compound & space group & system & method & result & measured \\
\hline
NaLi$_{2}$BN$_{2}$ & No. 136 & - & DFT-PBE & V/N 11.0 Å³ per atom & - \\
Mn$_{4}$Al$_{3}$Si$_{5}$ & No. 99 & - & DFT-PBEsol & V/N 11.8 Å³ per atom & - \\
2H-PbI$_{2}$ & - & - & r2SCAN+rVV10 & density 6.03 g/cm³; formation energy with respect to competing phases -732 meV per atom; atomisation energy per atom 2.74 eV/atom & density 6.16 g/cm³ (hexagonal (brucite type)), cohesive energy 2.02 eV per atom (heats of formation) \\
Cs$_{2}$PbTa$_{2}$O$_{7}$ & No. 44 & - & DFT-r2SCAN & V/N 16.5 Å³ per atom & - \\
SrN$_{2}$ & No. 205 & - & DFT-PBE & density 3.67 g/cm³; formation energy with respect to competing phases 167 meV per atom; atomisation energy per atom 4.38 eV/atom & - \\
CsNiCl$_{3}$ & No. 221 & - & r2SCAN+U+rVV10 & heat of formation -1.54 eV/atom & - \\
γ′-NbCo$_{3}$ & - & - & DFT-r2SCAN & V/N 11.9 Å³ per atom & - \\
KO$_{3}$ & No. 4 & pH: 7 & a Pourbaix diagram (r2SCAN, with tabulated energies of ions and oxides) & Gibbs free energy relative to the stable Pourbaix phases at 1.23 V and pH 7 0.46 eV/atom; atomic fraction lost to dissolution or gas evolution at pH 7 and 1.23 V (excluding O and H) 100 %; volume of oxygen-bearing solid decomposition products relative to the original volume at 1.23 V and pH 7 0.0 & - \\